{"formula": "AgCl2Li", "sg": "P4/mmm, tetragonal", "xc": "WC", "remark": "doubtful: it includes the strain energy of another functional's geometry", "ΔEf [eV/atom]": -1.12}
{"formula": "C6Ta4VW", "sg": "P3m1, trigonal", "case": "-2.4% equibiaxial strain in (0001)", "xc": "rev-vdW-DF2", "volume [Å^3/atom]": 10.3}
{"formula": "In4GaAl3N8", "sg": "Cm", "xc": "PET-MAD-S 1.6 (machine-learned potential)", "volume [Å^3/atom]": 13.0}
{"formula": "S7SeSn4", "sg": "R3m, rhombohedral", "case": "-1.6% equibiaxial strain in (10-10)", "xc": "DFT (LDA)", "me* [m₀]": 0.36}
{"formula": "B2O3", "sg": "R-3c, rhombohedral", "case": "+2% equibiaxial strain in (0001)", "xc": "r2SCAN+rVV10", "calculated smallest direct gap [eV]": 5.572}
{"formula": "ScIn2Sb2As", "sg": "P-6m2", "xc": "DFT (LDA)", "calculated band gap [eV]": 0.00}
{"formula": "Li2NbO6Ta", "sg": "R-3, rhombohedral", "case": "uniaxial strain ε = -1% along [11-20]", "xc": "DFT-PBEsol", "strain energy [meV/atom]": 0.855, "uniaxial stress (+ tensile, − compressive) [GPa]": -2.208}
{"formula": "beta-cristobalite O2Si", "sg": "I-42d, tetragonal", "case": "under 7.5 GPa", "xc": "DFT-PBE", "volume [Å^3/atom]": 12.3, "observed": "O2Si (P3221) at ambient pressure: volume = 13.03 Å³/atom (diffraction)"}